First-principles data

At the r2SCAN level, Au6Zn8Sn (space group R-3) shows a volume of 17.9 Å³/atom. According to r2SCAN+U, tetragonal CoCs₃Br₅ (space group I4/mcm) has a volume of 39.7 Å³/atom. In the lab, it shows a volume of 37.39 Å³/atom (diffraction). At the HSE06 level, monoclinic Ta₃YO₉ (space group P2₁/m) shows a volume of 12.4 Å³/atom. According to r2SCAN+rVV10, CdClF (space group R-3m) has a volume of 18.7 Å³/atom. At the r2SCAN+U level, triclinic GeVO₅P (space group P-1) shows a volume of 12.5 Å³/atom. At the r2SCAN0 level, SrSm2Al2O7 (space group I4/mmm) shows a volume of 11.2 Å³/atom. According to r2SCAN+rVV10, cubic MoTa₂Ti (space group F-43m) has a volume of 16.8 Å³/atom. According to r2SCAN+rVV10, CaY3Se4 (space group I4/mmm) has a volume of 23.9 Å³/atom. At the vdW-DF3-opt2 level, BaCu (space group P63/mmc) shows a volume of 34.3 Å³/atom. According to r2SCAN, Cs6Au3Hg (space group P21/m) has a volume of 55.3 Å³/atom. At the HSE06 level, orthorhombic Ti₂PbO₆ (space group Pbcn) shows a volume of 11.1 Å³/atom. According to r2SCAN, hexagonal In₂CaP₂ (space group P6₃/mmc) has a volume of 24.8 Å³/atom. When In2CaP2 (P63/mmc) is measured, the volume is 24.39 Å³/atom (90 K, diffraction). According to r2SCAN, tetragonal Ca₅Ge₃ (space group I4/mcm) has a volume of 27.4 Å³/atom. As measured, it has a volume of 27.69 Å³/atom (diffraction). At the r2SCAN+rVV10 level, monoclinic HgBiCs₂I₆ (space group P2₁/c) shows a volume of 45.2 Å³/atom. According to optB86b-vdW, trigonal Ge₂Se₃ (space group P-31m) has a volume of 27.6 Å³/atom. According to r2SCAN, orthorhombic Au₃RhNb₁₀Ta₂ (space group Pmmm) has a volume of 17.6 Å³/atom. At the r2SCAN level, orthorhombic GaLiTeS (space group I2₁2₁2₁) shows a volume of 24.5 Å³/atom. At the r2SCAN level, cubic GaCo₄AgSe₈ (space group F-43m) shows a volume of 19.0 Å³/atom. According to r2SCAN+rVV10, rhombohedral IrBa₂Ge (space group R3m) has a volume of 36.5 Å³/atom. According to HSE06+D3, chalcopyrite copper gallium ditelluride has a volume of 26.2 Å³/atom. At the r2SCAN level, Ca3Ni2Zn2P4 (space group P-3m1) shows a volume of 18.2 Å³/atom. At the r2SCAN level, Ge3P4 (space group P-43m) shows a volume of 20.4 Å³/atom. At the r2SCAN level, tetragonal CuMoTi₂ (space group P4/mmm) shows a volume of 15.1 Å³/atom. According to r2SCAN, rhombohedral Ga₂LiKCs₄F₁₂ (space group R-3m) has a volume of 17.6 Å³/atom.